Computed values

At the HISS+SOC level, tetragonal MgCo2B2 (magnesium cobalt boride) [I4/mmm, no. 139] shows a D(E) averaged from about 0.2 eV below to about 0.2 eV above E_F of 0.132 states/eV per atom.
Measurements on unstrained Nb3Rh (Pm-3n) find a volume of 16.73 Å³/atom (diffraction). According to r2SCAN, A15 Nb3Rh (+1% uniaxial strain along [110]) has a cell volume per atom of 17.1 Å³ per atom.
According to r2SCAN, hexagonal intermetallic TaRhCo [P63/mmc, no. 194] (+3% biaxial strain in the (0001) plane) has a cell volume per atom of 14.2 Å³ per atom.
At the r²SCAN+rVV10 level, orthorhombic Ti3C (titanium carbide) [Immm, no. 71] shows a cell volume per atom of 14.5 Å³ per atom.
At the PBEsol level, hexagonal ScP (scandium phosphide) [P63/mmc, no. 194] shows an electron-phonon resistivity at 300 K of 18.6 μΩ-cm.
At the PBEsol level, tetragonal MgZn2Se3 (magnesium zinc selenide) [P-4m2, no. 115] shows an effective mass of electrons of 0.12 m₀.
According to mBEEF, KCsLi2S2 [P4mm] has a cell volume per atom of 24.8 Å³ per atom.
At the r2SCAN level, MgSnPAs [I212121] shows an incompressibility of 58 GPa.
When KN3 (I4/mcm) is measured, the formation enthalpy is -0.33 kcal/mol. At the PBEsol level, tetragonal KN3 (potassium nitride) [P4/mmm, no. 123] shows a heat of formation of -0.22 eV/atom.
According to HSE06, ScCo2Sn [Fm-3m] (at 15 GPa) (remark: doubtful) has a frequency of the lowest Γ-point optical mode (negative values denote imaginary frequencies) of 182.7 1/cm.
At the PBEsol level, monoclinic intermetallic VPt2Ni2 [C2/m, no. 12] shows an incompressibility of 261 GPa.
At the PBEsol level, cubic Sc3FeO (scandium iron oxide) [Pm-3m, no. 221] shows a D(E) averaged from about 0.4 eV below to about 0.4 eV above E_F of 1.051 states/eV per atom, a DOS spin polarization near E_F of -3.12 %, a frequency of the highest optical mode at Γ in the computed cell of 495.4 1/cm and a largest on-site spin moment of 2.172 Bohr magnetons.
At the evGW0@PBEsol level, cubic NaAu3TiS4 (sodium gold titanium sulfide) [P-43m, no. 215] shows a calculated band gap of 0.83 eV.
At the PET-OMat-S (machine-learned potential) level, HfZrMn4 [F-43m] (+1% uniaxial strain along [110]) shows a cell volume per atom of 14.3 Å³ per atom.
According to LAK, trigonal Y3LuO6 (yttrium lutetium oxide) [P3m1, no. 156] has a calculated band gap of 4.85 eV.
Experimentally, unstrained AlSb (F-43m) has a volume of 28.86 Å³/atom (diffraction). At the LDA level, zinc blende AlSb (+1.6% biaxial strain in the (110) plane) shows a cell volume per atom of 29.1 Å³ per atom.
According to HSE06+BSE, cubic AlB3N4 [P-43m, no. 215] (at 16 GPa) has a n(589 nm) with excitonic effects of 2.133.
At the rVV10 level, trigonal Bi4P2Se3 [P-3m1, no. 164] shows a C44 of 30.99 GPa and a polycrystalline Poisson's ratio ν (Hill average) of 0.236.
According to PET-OMat-S (machine-learned potential), tetragonal In8NP7 [P-4m2, no. 115] has an incompressibility of 62 GPa.
According to MACE-MPA-0 (machine-learned potential), orthorhombic intermetallic Sc2Fe2Al [Immm, no. 71] has a shear modulus (VRH average) of 44.22 GPa, an E_Hill of 114.2 GPa, a polycrystalline Poisson's ratio ν (Hill average) of 0.291, a polycrystalline longitudinal elastic wave velocity v_l of 5.693 km s⁻¹, a transverse elastic wave velocity in the polycrystal of 3.090 km s⁻¹ and a θ_D from elastic constants of 404.1 K.
According to HLE16, Ag2HgGeSSe3 [Cm] (-0.5% biaxial strain in the (001) plane) has a calculated band gap of 0.75 eV.
According to MACE-MPA-0 (machine-learned potential), trigonal Cd5S4Te [P3m1, no. 156] (remark: without LO-TO splitting) has a maximum zone-center phonon frequency (no LO-TO splitting) of 269 1/cm.
According to vdW-DF-cx, La3YBi4 [Cmmm] (+4.5% shear strain between [100] and [001]) has a D(E) averaged from about 0.2 eV below to about 0.2 eV above E_F of 0.146 states/eV per atom, a strain energy E_s of 13.74 meV atom⁻¹ and a tangential stress of 2.879 GPa.
At the optPBE-vdW level, W2P3 [P63/mmc] shows a D(E) averaged from about 0.2 eV below to about 0.2 eV above E_F of 0.756 states/eV per atom.
At the r2SCAN level, monoclinic AgF2 (silver fluoride) [P21/c, no. 14] (+0.5% biaxial strain in the (001) plane) (remark: without LO-TO splitting) shows a maximum zone-center phonon frequency (no LO-TO splitting) of 477 1/cm.
At the PET-MAD-S 1.6 (machine-learned potential) level, orthorhombic Ca2GeSi [Amm2, no. 38] shows a shear modulus (VRH average) of 39.23 GPa, an E_Hill of 92.63 GPa, a polycrystalline Poisson's ratio ν (Hill average) of 0.181, a polycrystalline longitudinal elastic wave velocity v_l of 5.705 km s⁻¹, a transverse elastic wave velocity in the polycrystal of 3.561 km s⁻¹ and a θ_D from elastic constants of 403.4 K.
According to r2SCAN, HfZrSn [I4mm] has a cell volume per atom of 22.1 Å³ per atom.
According to AM05, CaGa2SiN4 [I-42m] has an average electronic part of the relative permittivity of 5.755, a n_∞ (orientational average) of 2.399 and a birefringence n_∥ − n_⊥ relative to the optic axis of -0.040.
At the vdW-DF3-opt2 level, NiAs-type AlP shows a cell volume per atom of 16.3 Å³ per atom.
At the r2SCAN level, Mg2GeZnO4 [Pmm2] shows a cell volume per atom of 11.2 Å³ per atom.
At the PET-OMAD-S (machine-learned potential) level, ZrZnAl2 [P4/mmm] shows a frequency of the lowest Γ-point optical mode (negative values denote imaginary frequencies) of 134.0 1/cm.
According to PBEsol, rhombohedral Na2NiO2 (sodium nickel oxide) [R-3m, no. 166] (on the lattice of Ag2NiO2) (remark: without LO-TO splitting) has a maximum zone-center phonon frequency (no LO-TO splitting) of 506 1/cm.